Simulation summary

| compound | symmetry | system | method | remark | result | lab value |
|---|---|---|---|---|---|---|
| orthorhombic YAgSTe | Pmm2 | - | AM05 | - | V/N 24.9 A^3/atom | - |
| orthorhombic Hf2ZrNbO8 | Pmm2 | under biaxial strain of -0.8% in the (001) plane | DFT (LDA) | doubtful | mean density of states in a window of roughly ±0.4 eV centred on EF 0.311 states/eV per atom | - |
| monoclinic MnFe3 | C2/m | pressure: 2 GPa | DFT (LDA) | - | mean density of states in a window of roughly ±0.2 eV centred on EF 1.610 states/eV per atom; mean Fermi speed 2.965 10⁵ m/s; largest atomic spin magnetic moment 0.000 μ_B | - |
| MgCdZn2S4 | P3m1 | -1.5% biaxial strain in the (0001) plane | DFT-r2SCAN | - | electron effective mass m* 0.21 m₀ | - |
| In3Sb2As | C2221 | - | DFT-PBE | - | calculated density 5.384 g/cc; average nearest-neighbor distance 2.755 Å; unit cell dimension a 6.493 Å; cell parameter along the b axis 19.40 Å; c lattice constant 6.494 Å | - |
| rhombohedral RuCo3Si4 | R3 | under biaxial strain of +1% in the (0001) plane | DFT-PBE | - | unit cell dimension a 6.446 Å; c lattice constant 7.810 Å; calculated density 6.917 g/cc; average nearest-neighbor distance 2.326 Å; shortest Co nearest-neighbour distance 2.303 Å; longest Co–neighbour distance in the first coordination sphere 2.828 Å | - |
| orthorhombic LaPd | Cmcm | - | PW91 | doubtful: it includes the strain energy of another functional's geometry | E_form -0.82 eV per atom | formation enthalpy = -150 kJ/mol, or -0.79 eV/atom (298 K, high temperature calorimetry) |
| Pt3S3Te2Se | - | nanosheet, +1% in-plane biaxial strain | DFT-HSE06 | doubtful | ionization potential (IP) 5.54 eV | - |
| tetragonal KInTe2 | I4/mcm | (110) in-plane biaxial strain of +4.5%, no out-of-plane cell relaxation | DFT-PBE | - | electron effective mass m* 0.37 m₀ | - |
| Ba2YCu3O8 | P4/mmm | -1% biaxial strain in the (001) plane | DFT-PBE | - | mean density of states in a window of roughly ±0.4 eV centred on EF 0.494 states/eV per atom; strain energy 2.457 meV/atom; avg. in-plane stress (+ = tension) -3.150 GPa | - |
| tetragonal Cs2LiGaCl6 | P4/mmm | - | DFT-PBE | - | V/N 28.7 A^3/atom | - |
| trigonal Ge2SbGaTe5 | P3m1 | under biaxial strain of +2% in the (0001) plane | TPSS | - | calculated energy band gap 0.00 eV | - |
| orthorhombic Ta2Se5 | Cmmm | - | DFT-PBE | - | calculated density 6.235 g/cc; average nearest-neighbor distance 2.517 Å; unit cell dimension a 5.165 Å; cell parameter along the b axis 15.59 Å; c lattice constant 5.006 Å; avg. 1NN shell distance (Se site) 2.555 Å | - |
| monoclinic IrPt2PdSi4 | Pm | under biaxial strain of -1% in the (001) plane | SevenNet-0 (machine-learned potential) | - | V/N 15.0 A^3/atom | - |
| tetragonal Ta2Cu | P4/mmm | - | r2SCAN+rVV10 | - | V/N 17.7 A^3/atom | - |
| orthorhombic Cd2ZnTe3 | Imm2 | (010) in-plane biaxial strain of -3%, no out-of-plane cell relaxation | DFT-PBEsol | without LO-TO splitting | highest Γ-point phonon frequency 198 cm-1 | - |
| HfS2 | Pca21 | - | DFT (LDA) | - | calculated energy band gap 0.99 eV | HfS2 (P-3m1): band gap = 1.96 eV (n-type) |
| trigonal GeTiO4 | P312 | under biaxial strain of +0.5% in the (0001) plane | HSEsol | - | calculated minimum direct band gap 5.777 eV | - |
| hexagonal TiVMo2N4 | P-6m2 | - | DFT-PBE | - | mean density of states in a window of roughly ±0.4 eV centred on EF 0.367 states/eV per atom | - |
| tetragonal TaNbC2 | P4/mmm | - | DFT (LDA) | - | unit cell dimension a 3.130 Å; c lattice constant 4.427 Å; calculated density 11.40 g/cc; average nearest-neighbor distance 2.213 Å | - |
| Sc4InN5 | R-3m | -3% biaxial strain in the (0001) plane | DFT-PBEsol | - | perpendicular strain ε⊥ along the (0001) normal 1.510 % | - |
| tetragonal Pb2SSe | P4/mmm | pressure: 2 GPa | DFT-r2SCAN | - | calculated minimum direct band gap 0.433 eV | PbS0.5Se0.5 (alloy, Fm-3m) at ambient pressure: band gap = 0.33 eV (300 K) |
| rhombohedral Al3GaS6 | R3 | +2.25% strain along the [0001] axis, no transverse cell relaxation | DFT-PBE | without LO-TO splitting | highest Γ-point phonon frequency 367 cm-1 | - |
| orthorhombic Ge3Si5 | Cmm2 | pressure: 2 GPa | GFN1-xTB (tight binding) | - | V/N 22.3 A^3/atom | - |
| monoclinic GaAlO3 | P21 | - | GLLB-SC | - | calculated energy band gap 6.66 eV | GaAlO3 (alloy, R-3c): band gap = 6.45 eV (film, XPS energy-loss onset) |
| orthorhombic PtNiGeSi | Pmn21 | - | DFT-PBE | - | V/N 14.6 A^3/atom | - |
| hexagonal NiSb | - | under biaxial strain of -2% in the (0001) plane | DFT-r2SCAN | - | mean density of states in a window of roughly ±0.2 eV centred on EF 0.399 states/eV per atom; mean Fermi speed 7.156 10⁵ m/s; strain energy 10.29 meV/atom; avg. in-plane stress (+ = tension) -4.966 GPa | - |
| MoTe4Br | - | sheet, +1% uniaxial strain in its plane, at right angles to a shortest lattice vector | DFT-PBEsol | without LO-TO splitting | highest Γ-point phonon frequency 287 cm-1 | - |
| trigonal In2NP | P3m1 | - | MACE-MPA-0 (machine-learned potential) | without LO-TO splitting | highest Γ-point phonon frequency 473 cm-1 | - |
| orthorhombic Cs2MnS2 | Ibam | - | DFT-PBEsol | doubtful | electron effective mass m* 4.97 m₀ | - |
| monoclinic Pt2Pd2GeSi3 | Pm | - | DFT (LDA) | - | mean density of states in a window of roughly ±0.2 eV centred on EF 0.258 states/eV per atom | - |
| monoclinic W2S3Se | P21/m | - | PBE+D3(BJ) | - | E_form -0.86 eV per atom | - |